DFT (r2SCAN) run on Ag2P3 in C2/m, (001) surface finished: surface energy per unit area = 0.7 J m⁻²
r2SCAN+U run on AlFeF₅ in Immm, #71 finished: heat of formation = -3.3 eV/atom
hybrid DFT (HSE06) run on OsBa₃N₃ in P6₃/m, #176 finished: theoretical direct gap Eg^dir = 0.54 eV
DFT (r2SCAN) run on Ti₄SiN₃ in P6₃/mmc, #194 finished: unscreened plasma frequency ωp from the r²SCAN functional = 4.33 eV, r2SCAN square-wire resistivity ρ (w = 8 nm, T = 300 K) = 47.8 μΩ·cm, resistivity due to phonon scattering at 77 K, calculated with Ziman's formula = 2.96 μΩ·cm, τ_Drude (300 K, r2SCAN) = 7.1 fs, temperature coefficient of the phonon-limited resistivity at 300 K in r2SCAN = 0.439 % per K, resistivity ratio of the least conductive to the most conductive direction at the r2SCAN level = 1.10
DFT-PBEsol run on WC-type ZrSe in P-6m2, #187 finished: G = 79 GPa, Young modulus = 198 GPa
DFT (r2SCAN) run on RuSr₄O₆ (13-41) surface in R-3c, #167 (remark: may be polar) finished: surface energy per unit area = 1.1 J m⁻²
Meep, on r2SCAN run on In₄Rh₂Zr₅ in Pbam, #55 finished: wire-grid polarisation extinction ratio for 365 nm light = 30.1 dB, pass-axis transmittance of the wire grid at 365 nm = 66 %
DFT (r2SCAN) run on Hf₅Si₃N in P6₃/mcm, #193 finished: current spin polarisation (positive for majority spin) = 0.00 %, smallest principal plasma frequency = 2.39 eV, intraband plasma frequency maximised over crystal directions = 3.48 eV, resistivity–MFP product = 26.6 10⁻¹⁶ Ω m², product of bulk resistivity and mean free path along the most favourable axis = 18.2 10⁻¹⁶ Ω m², ρ × λ (worst-case axis) = 34.7 10⁻¹⁶ Ω m²
r2SCAN, from the Fermi surface run on Ni₁₂Y₂As₇ in P-6, #174 finished: average plasma frequency = 1.99 eV
DFT (r2SCAN) run on Ti₃Sc₂Ge₄ in P2₁/c, #14 finished: magnetic moment per atom = 0.2 Bohr magnetons per atom
hybrid DFT (HSE06) run on rhombohedral diarsenic tritelluride finished: theoretical bandgap energy = 0.6 eV; vs experimental value: As2Te3 (C2/m): band gap 1.0 eV (298 K)
a fit to the RPA's screening (on r2SCAN's bands) run on Al₂GaN₃ in Cm, #8 finished: inverse screening length = 1.40 Å⁻¹
HSE06 with spin-orbit coupling run on tripotassium orthovanadate in P2₁3, #198 finished: HSE06 direct–fundamental gap difference including SOC = 0.00 eV, HSE06 band gap reduction due to spin-orbit coupling = 0.00 eV
r2SCAN+rVV10 run on layered LiCoO2 in R-3m finished: density ρ = 5.17 g/cm3, energy above the lowest-energy combination of other phases = -68 meV/atom, cohesive energy = 4.85 eV/atom; vs experimental value: density 5.16 g/cm³ (α-NaFeO2 type)
MPB, on r2SCAN with the gap of HSE06 run on yttrium indate in P6₃cm, #185 finished: min. wavelength for anomalous dispersion (negative β2) in a waveguide = 698 nm
MPB, on r2SCAN with the gap of HSE06 run on CaNb2O6 in Cmcm finished: min. wavelength for anomalous dispersion (negative β2) in a waveguide = 714 nm
DFT (r2SCAN) run on double perovskite TaInSr₂O₆ finished: largest eigenvalue of κ_lat (r2SCAN, phonon BTE, T = 300 K) = 4.23 W/m·K
r2SCANh run on Ti₇Zr₅O₂₄ in Pc, #7 finished: heat of formation = -3.5 eV/atom
Boltzmann equation in the hybrid HSE06 run on InHg₂AgTe₄ in I-42m, #121, temperature: 300 finished: orientationally averaged κph at T = 300 K from the BTE with HSE06 force constants = 1.32 W/m·K, phonon thermal conductivity κph in the direction where it is lowest, from the Boltzmann equation with HSE06 at 300 K = 1.24 W/m·K, max-to-min anisotropy ratio of the phonon thermal conductivity at 300 K from HSE06 BTE calculations = 1.10, HSE06-BTE average phonon linewidth normalized by frequency at 300 K = 6.00 %, relative coherence contribution to the lattice thermal conductivity at 300 K (BTE, HSE06) = 6.00 %
DFT (r2SCAN) run on AlZr₃O in Cmcm, #63 finished: ratio of the second-largest to the largest principal plasma energy = 0.60, flat-surface solar absorptance = 46 %, luminous transmittance in daylight (200 nm film) = 0.00 %, LSPR quality factor −ε′/ε″ (λ = 555 nm) = 0.00, spectral reflectance at 555 nm = 50 %, difference in reflectivity between polarization directions at a wavelength of 555 nm = 10 points
r2SCAN+U run on Mn2Cr3O12 in P21/c finished: density ρ = 3.22 g/cm3, energy above the lowest-energy combination of other phases = 35 meV/atom
G₀W₀@r2SCAN (with r2SCAN's spin-orbit coupling added) run on BeMgGe₂As₄ in I-4, #82 finished: theoretical minimum direct band gap (G0W0+SOC) = 1.63 eV, theoretical Eg,dir − Eg (G0W0+SOC) = 0.19 eV
DFT (r2SCAN) run on mercuric tungstate (0 1 0) surface in C2/c, #15 finished: surface energy per unit area = 0.4 J m⁻²
hybrid DFT (HSE06) run on cobalt(II) orthoborate in Pnnm, #58 finished: theoretical bandgap energy = 4.3 eV
hybrid DFT (HSE06) run on In₃BiS₆ in Pnma, #62 finished: theoretical bandgap energy = 1.5 eV
DFT (r2SCAN) run on Zn₇CaO₈ (11-20) surface in P3m1, #156 finished: surface energy per unit area = 0.9 J m⁻²
DFT (r2SCAN) run on Hf₃Sc₃N₅ (0 0 1) surface in C2/m, #12 finished: surface energy per unit area = 2.0 J m⁻²
r2SCAN+U+rVV10 run on CaCoF6 in R-3 finished: V/N = 13 Å³/atom
DFT (r2SCAN) run on Ti₂NiO₅ in Cmcm, #63 finished: heat of formation = -2.8 eV/atom
hybrid DFT (HSE06) run on Ag2HgGeS4 in I-42m finished: theoretical bandgap energy = 1.2 eV
DFT (r2SCAN) run on Bi2CuO4 in P4/ncc finished: V/N = 15 Å³/atom; vs experimental value: volume 15.04 Å³/atom (diffraction)
r2SCAN+U, Reuss's bound at 300 K run on NiNa₄O₄ in P-1, #2 finished: bulk modulus at 300 K (Reuss average, r2SCAN+U) = 51.3 GPa